Calculated properties

Q: What does HSE give for FeWS2Se2 (#12) (on the lattice of SnWS2Se2)?
A: The calculated energy gap is 0.00 eV.

Q: What does r2SCAN+D3(BJ) give for C2H6S6 (#14)?
A: The calculated energy gap is 0.94 eV.

Task: estimate the HSE result for Ca2Ga2O5 (#46) (-1.2% uniaxial strain along [010]).
Answer: calculated energy gap 4.04 eV

Q: What does HSE give for Ca6Cd2N (#225) (+0.5% biaxial strain in the (111) plane)?
A: The calculated energy gap is 0.00 eV.

Q: What does HSE give for FrKNaBi (#164)?
A: The calculated energy gap is 0.27 eV.

Task: estimate the SCAN+rVV10 result for Co2WGe3 (#115).
Answer: calculated energy gap 0.00 eV

As measured, YTaO4 (P2/c) has an optical gap of 5.1 eV (at an unstated temperature, from absorption and luminescence, on a powder).
Q: What does HSE give for M'-yttrium orthotantalate (#13) (+2.4% shear strain between [010] and [001])?
A: The calculated energy gap is 5.76 eV.

Task: estimate the RS-DDH result for AuBr3 (auric bromide) (#14).
Answer: calculated energy gap 1.32 eV

Q: What does WC give for BaZrNi2Sb2 (#160) (on the lattice of CaZrNi2Sb2)?
A: The calculated energy gap is 0.21 eV.

Q: What does M06-HF give for RbInI4O12 (#5)?
A: The calculated energy gap is 11.11 eV.

Q: What does r²SCAN give for Ba2ReNiO6 (#225) (on the lattice of Ba2UNiO6)?
A: The calculated energy gap is 0.00 eV.

Task: estimate the HSE result for CsTlMg2Sb2 (#164).
Answer: calculated energy gap 0.48 eV

Q: What does optB88-vdW give for PdNi2Ge4 (#166)?
A: The calculated energy gap is 0.00 eV.

Task: estimate the HSE result for BaSr2Ag4 (Immm).
Answer: calculated energy gap 0.00 eV

Q: What does r2SCAN+D3(BJ) give for Hf2ReS5Te (#8)?
A: The calculated energy gap is 0.00 eV.

Task: estimate the r2SCAN+rVV10+SOC result for C4H12F4O2S2Pb2 (#2) (at 4.5 GPa).
Answer: calculated energy gap 3.82 eV

Q: What does HSE give for Zr3Ni4Sb2As2 (#121)?
A: The calculated energy gap is 0.77 eV.

Experimentally, unstrained Sb2Te3 (rhombohedral, R-3m) has a band gap of 0.3 eV.
Q: What does optPBE-vdW give for rhombohedral diantimony tritelluride (#166) (+1.2% shear strain between [11-20] and [1-100]) (remark: doubtful: the gap is so narrow that the bands may be crossed or inverted)?
A: The calculated energy gap is 0.12 eV.

Task: estimate the HSE result for Ti5Zn3 (#65) (on the lattice of Ti5Al3).
Answer: calculated energy gap 0.00 eV

Q: What does HSE06+D3(BJ) give for C16H15 (#2) (at 1 GPa) (remark: doubtful: the cell isn't fully relaxed)?
A: The calculated energy gap is 1.63 eV.

Task: estimate the HSE result for MgHf2Ni4Al (P-3m1).
Answer: calculated energy gap 0.00 eV

Task: estimate the GGA-PBEsol result for CdZn5Se4Te2 (#157) (-0.8% biaxial strain in the (0001) plane).
Answer: calculated energy gap 0.88 eV

Task: estimate the OFR2 result for AgZnAsO4 (#82).
Answer: calculated energy gap 0.81 eV

Task: estimate the B3LYP result for Cs4HgP2 (#166).
Answer: calculated energy gap 1.76 eV